{"formula": "ZrV5Cr2", "sg": "I4/mmm", "xc": "SevenNet-l3i5 (machine-learned potential)", "lowest optical phonon at the zone centre (negative if imaginary) [cm⁻¹]": -40.21}
{"formula": "CAuClSe", "sg": "Cmcm", "case": "-1.5% biaxial strain parallel to (010)", "xc": "r²SCAN+D3(BJ)", "calculated smallest direct gap [eV]": 2.024}
{"formula": "SnSe", "sg": "I4/m", "case": "-0.8% biaxial strain parallel to (001)", "xc": "HSE", "calculated band gap [eV]": 1.58, "expt.": "unstrained SnSe (Pnma): band gap 0.85 eV (300 K, infrared absorption edge)"}
{"formula": "Hf4Ru5In", "sg": "P4/mmm", "xc": "HSE", "bulk modulus [GPa]": 207}
{"formula": "Mg2Ti2Ir2InAl", "sg": "P-4m2", "case": "-0.5% biaxial strain parallel to (001)", "xc": "r²SCAN", "volume [Å³ per atom]": 15.7}
{"formula": "SiO2", "sg": "P6322", "xc": "HSE", "mean electron mass [electron masses]": 0.57, "expt.": "SiO2 (amorphous): electron mass 0.5 m_e (film, tunnelling effective mass, thermally grown thin oxide, Fowler-Nordheim tunnelling)"}
{"formula": "Fe2Pt3Pd7", "sg": "C2/m", "xc": "mTASK", "density of states within about 0.4 eV of the Fermi level [states/eV per atom]": 0.716, "spin polarisation near the Fermi level [%]": -29.10, "largest spin moment on one atom [μB]": 3.715}
{"formula": "RuPtGe2Si2", "sg": "R-3m", "xc": "r²SCAN", "density of states within about 0.2 eV of the Fermi level [states/eV per atom]": 0.405}
{"formula": "EuAg2Ga2", "sg": "I4/mmm", "xc": "r²SCAN", "density of states within about 0.2 eV of the Fermi level [states/eV per atom]": 1.150, "spin polarisation near the Fermi level [%]": 51.00, "largest spin moment on one atom [μB]": 6.484}
{"formula": "Ba2BiVN4", "sg": "P4mm", "xc": "rSCAN", "density of states within about 0.2 eV of the Fermi level [states/eV per atom]": 0.159}
{"formula": "SrZn2InGe", "sg": "I4mm", "case": "constrained to the SrMg2InGe lattice", "xc": "r²SCAN", "calculated band gap [eV]": 0.00}
{"formula": "ZrGa2F8", "sg": "C2/m", "xc": "r²SCAN", "remark": "doubtful", "mean electron mass [electron masses]": 3.58}
{"formula": "C14H8Fe2N6O4S4", "sg": "P-1", "xc": "r²SCAN+SOC", "net moment [μB per atom]": 0.05}
{"formula": "Ta3MnO8", "sg": "Cm", "case": "on the lattice of V3MnO8", "xc": "HSE", "remark": "doubtful", "calculated band gap [eV]": 0.33}
{"formula": "C6H2Br2N2O", "sg": "P212121", "case": "at 1 GPa", "xc": "PET-OMat-S+D3(BJ) (machine-learned potential)", "remark": "without LO-TO splitting", "top optical phonon [cm⁻¹]": 3173}
{"formula": "CaZnTeSO8", "sg": "P3m1", "xc": "GGA-PBEsol", "volume [Å³ per atom]": 14.0}
{"formula": "SrBiFeSnO6", "sg": "R3", "xc": "PET-OMat-S (machine-learned potential)", "remark": "not the ground state", "shear modulus (Hill average) [GPa]": 61.65, "Young's modulus (Hill average) [GPa]": 158.8, "elastic constant C11 [GPa]": 229.8, "elastic constant C12 [GPa]": 111.5, "elastic constant C13 [GPa]": 68.33, "elastic constant C33 [GPa]": 183.3}
{"formula": "C8H20Cu2I2N4S4", "sg": "P-1", "case": "at p = 1 GPa", "xc": "rVV10", "volume [Å³ per atom]": 11.5, "expt.": "C8H20Cu2I2N4S4 (P-1) at ambient pressure: volume 12.75 Å³/atom (296 K, diffraction)"}
{"formula": "RuAl2", "sg": "I4/mmm", "case": "+2% uniaxial strain along [110]", "xc": "GGA-PBEsol", "volume [Å³ per atom]": 13.8}
{"formula": "Ba3Sn5", "sg": "Cmcm", "case": "+3% biaxial strain parallel to (001)", "xc": "SG4", "energy relative to the unstrained cell [meV/atom]": 12.41, "mean in-plane stress, positive in tension [GPa]": 1.922}
{"formula": "Au2AlGaSe4", "sg": "I222", "xc": "r²SCAN+D3(BJ)", "mean electron mass [electron masses]": 0.29}
{"formula": "Ti3V2N4", "sg": "C2/m", "xc": "PET-MAD-S 1.6 (machine-learned potential)", "energy of formation [eV per atom]": -1.67}
{"formula": "CdV2O6", "sg": "P-31m", "xc": "HSE", "calculated band gap [eV]": 2.72}
{"formula": "Nb3W6Ta2Mo", "sg": "Immm", "case": "at p = 3 GPa", "xc": "TASK", "density of states within about 0.4 eV of the Fermi level [states/eV per atom]": 0.531}
{"formula": "NbCo3NiAg", "sg": "R3m", "case": "at p = 6 GPa", "xc": "PBEsol+DMFT", "largest lasting moment of a d shell in the paramagnet [μB]": 0.487, "largest instantaneous moment of a d shell [μB]": 1.762, "mass enhancement of the quasiparticles": 1.803}
{"formula": "CrPtPdNi", "sg": "P2/m", "xc": "WC", "remark": "not the ground state", "net moment [μB per atom]": 0.84}
{"formula": "PoSe2", "sg": "R-3m", "xc": "rev-vdW-DF2", "density [g/cm³]": 6.938, "mean distance to the nearest neighbour [Å]": 2.909, "lattice constant a [Å]": 4.074, "lattice constant c [Å]": 36.65, "mean distance from the Po site to its 6 nearest neighbours [Å]": 2.909}
{"formula": "kotulskite (PdTe)", "case": "[1-100], [0001] shear strain component = +2.25%", "xc": "HSE", "density of states within about 0.2 eV of the Fermi level [states/eV per atom]": 0.359, "mean Fermi velocity [10⁵ m/s]": 7.186}
{"formula": "Ru2BiO6", "sg": "P-31m", "case": "+1% biaxial strain parallel to (0001)", "xc": "OFR2", "remark": "doubtful: the average over energy may be far from the value at the Fermi level itself, and can even change the other way", "density of states within about 0.2 eV of the Fermi level [states/eV per atom]": 0.783}
{"formula": "ThCr2Si2-type NpCo2Si2", "xc": "r²SCAN", "remark": "not the ground state", "volume [Å³ per atom]": 14.6}
{"formula": "ordered Ga0.625Al0.375As", "sg": "Cm", "case": "at p = 2 GPa", "xc": "r²SCAN", "calculated smallest direct gap [eV]": 1.385}
{"formula": "Hf4SnS3Se7", "sg": "P3m1", "case": "-0.8% uniaxial strain along [1-100]", "xc": "PET-MAD-S 1.6+D3(BJ) (machine-learned potential)", "energy relative to the unstrained cell [meV/atom]": 0.541, "uniaxial stress, positive in tension [GPa]": -0.910}